DFT results

Crystal; Symmetry; Case; Functional; Remark; Calculated smallest direct gap [eV]; experiment
PbSe; -; sheet, biaxially strained in plane by -1%; LDA; -; 0.982; -
ordered Ga0.75Al0.25P0.75As0.25; Cm, #8; +1.5% biaxial strain parallel to (010); PBEsol; -; 1.278; -
AgHF2; R-3m, #166; pressurized to 4 GPa; PW91; -; 1.749; -
B1 NaI; -; +1.6% biaxial strain parallel to (110); GW (G0W0@LDA); -; 5.551; unstrained NaI (Fm-3m): band gap = 5.9 eV (300 K, Tl-activated scintillator)
4H-ZnS; P63mc; -; PBEsol; -; 1.964; band gap = 3.85 eV (4H)
CdSiO3; C2/m; -; HSE06@PBE; -; 3.776; CdSiO3 (P21/c): band gap = 5.1 eV (powder, 10 K, synchrotron UV-VUV luminescence excitation edge)
HfSSe; P2/m, #10; +2.25% biaxial strain parallel to (100); GW (G0W0@LDA); -; 1.351; -
In2TeSe; -; sheet; WC; -; 1.082; -
Sr2ZrHfO6; Amm2; -; HSE06@PBE; -; 5.782; -
antifluorite Li2Te; Fm-3m; -; HSE06@PBE; -; 4.036; -
Bi2MoO6; Cmce; at 4 GPa; HSE06@PBE; doubtful: the step to a band edge, which was taken from another method's bands, may not hold here; 0.977; -
ordered AlAs0.5Sb0.5; F-43m, #216; -0.5% biaxial strain parallel to (001); PBE; -; 0.500; -